Lu5Si3 [P6_3/mcm]
functional: MACE-MPA-0 (a learned potential that was trained on PBE), at its own relaxed structure and not DFT's
V/N: 22.8 Å³/atom
experimental value: volume 22.35 Å³/atom (diffraction)

Ag3CuS2 [I4_1/amd]
functional: optB88-vdW
V/N: 18.6 Å³/atom
experimental value: volume 18.41 Å³/atom (diffraction)